Measurements on V3Sn (P63/mmc) find a volume of 15.99 Å³/atom (diffraction). D019 V3Sn was studied in PET-OMat-S (machine-learned potential), where its average volume per atom equals 16 Å3/atom.
When BiSe (Fm-3m) is measured, the volume is 26.87 Å³/atom (diffraction). rocksalt BiSe was studied in DFT-PBE, where its average volume per atom equals 29 Å3/atom.
Within DFT-PBEsol, Pb2ZrTiO6 (space group Amm2) (+3% (001) biaxial strain) is found to have an average volume per atom of 14 Å3/atom.
When unstrained InP (F-43m) is measured, the volume is 25.27 Å³/atom (diffraction). Within Vashishta (force field), zinc-blende InP (space group F-43m) (-0.75% uniaxial strain along [110]) is found to have an average volume per atom of 25 Å3/atom.
Na4VO4 (space group I-4) was studied in DFT (LDA), where its average volume per atom equals 17 Å3/atom.
Within GFN1-xTB (tight binding), SnSi4CGe4 (space group R3m) is found to have an average volume per atom of 21 Å3/atom.
ScGaN2 (space group Imma) was studied in DFT-PBEsol, where its average volume per atom equals 10 Å3/atom.
Within EAM (force field), Fe5Co3Ni2 (space group Cmmm) (remark: doubtful: it relaxed to a cell whose proportions differ from the given one's by over 8%) is found to have an average volume per atom of 11 Å3/atom.